We ran DFT (PBE) on Mo (space group Im-3m) and found that its volume is 15.9 Å³/atom. Experiment gives it a volume of 15.59 Å³/atom (diffraction).